| crystal | space group | case | method | remark | mean atomic volume [A^3/atom] | measured |
|---|---|---|---|---|---|---|
| PdNi2 | P-3m1 | +2% uniaxial strain along [0001] | PBEsol | - | 12.2 | - |
| orthorhombic titanium orthosilicate | #65 | -0.75% strain applied along the [100] axis | PBE | - | 9.3 | - |
| hexagonal close-packed lanthanum metal | - | - | r2SCAN | - | 38.0 | La (Fm-3m): volume = 37.03 Å³/atom (diffraction) |
| hexagonal Ba₃P | #193 | P = 4 GPa | r2SCAN+SOC | - | 37.7 | - |
| rhombohedral CPbSnTe | #160 | - | rev-vdW-DF2 | - | 25.1 | - |
| hexagonal ordered Cs₀.₅Li₀.₅Te | #194 | P = 1.5 GPa | PBE | - | 37.7 | - |
| monoclinic cadmium germanium diarsenide | #8 | - | PET-OMAD-S (machine-learned potential) | - | 25.7 | - |
| hexagonal MoN₂Nb | #187 | under biaxial strain of +2% in the (0001) plane | SevenNet-0 (machine-learned potential) | - | 11.0 | - |
| In2Ga2N3As | Pmm2 | +0.5% biaxial strain in the (100) plane | GFN1-xTB (tight binding) | - | 16.9 | - |
| Cd2ZnSe3 | P3m1 | - | LDA | - | 25.6 | - |
| monoclinic Pb₆S₅Se | #12 | P = 1 GPa | PBEsol | - | 25.7 | - |
| VNbTi2Si4 | Pmmm | at 2.5 GPa | r2SCAN | - | 14.2 | - |
| rhombohedral BiNaO₆Zr₂ | #146 | under biaxial strain of +1% in the (101̄0) plane | r2SCAN | - | 13.8 | - |
| B2 AuMg | #221 | under biaxial strain of +1.5% in the (111) plane | PBE | - | 18.4 | unstrained AuMg (Pm-3m): volume = 17.48 Å³/atom (diffraction) |
| trigonal AsB₃PSb | #156 | - | PET-OMAD-S (machine-learned potential) | - | 14.3 | - |
| orthorhombic ordered Ta₀.₅Nb₀.₅As₀.₅P₀.₅ | #44 | -0.8% strain applied along the [010] axis | PET-OMat-S (machine-learned potential) | - | 16.8 | - |
| LaNbO4 | Cmmm | - | SevenNet-l3i5 (machine-learned potential) | - | 15.2 | LaNbO4 (C2/c): volume = 13.85 Å³/atom (diffraction) |
| cubic GaLaSe₃ | #221 | - | PET-OMAD-S (machine-learned potential) | - | 24.4 | - |
| monoclinic ordered Hf₀.₂₅Zr₀.₂₅Ti₀.₅O₂ | #6 | - | MACE-MPA-0 (machine-learned potential) | - | 11.2 | - |
| orthorhombic Ba₂InSe₅Y | #36 | under biaxial strain of +1.5% in the (001) plane | PET-OMat-S (machine-learned potential) | - | 31.5 | unstrained Ba2InSe5Y (Cmc21): volume = 29.37 Å³/atom (153 K, diffraction) |
| monoclinic GeO₄Zr | #11 | +1% strain applied along the [010] axis | rigid-ion Morse (force field) | doubtful: it relaxed to a cell whose proportions differ from the given one's by over 8% | 11.9 | unstrained GeO4Zr (I41/a): volume = 10.41 Å³/atom (diffraction) |
| pyrite-type magnesium ditelluride | - | - | LDA | - | 27.9 | volume = 28.89 Å³/atom (diffraction) |
| alpha-titanium | #194 | - | PET-OMat-S (machine-learned potential) | - | 17.3 | volume = 17.66 Å³/atom (diffraction) |
| rhombohedral ordered BeIr₂Ga₀.₅Al₀.₅ | #166 | under biaxial strain of -1.6% in the (0001) plane | PET-OMat-S (machine-learned potential) | - | 12.4 | - |
| KBi2 | Fd-3m | - | PBE+D3(BJ) | - | 35.3 | - |
| trigonal Cu₂P₂Zr | #164 | - | PBEsol | - | 15.0 | - |
| hexagonal molybdenum dinitride | #194 | - | PW91 | - | 9.5 | - |
| cubic CaO₃V | - | P = 6 GPa | r2SCAN | - | 10.5 | - |
| monoclinic Nb₇NiSi₈ | #6 | - | r2SCAN | - | 15.0 | - |
| marcasite-type ruthenium diarsenide | - | - | PET-OMAD-S+D3(BJ) (machine-learned potential) | - | 16.1 | volume = 16.61 Å³/atom (diffraction) |
| rhombohedral O₆PbSc₂Ti | #155 | P = 3 GPa | LDA | - | 11.8 | - |
| NiMn | R-3m | - | LDA | doubtful | 10.0 | NiMn (P4/mmm): volume = 11.89 Å³/atom (diffraction) |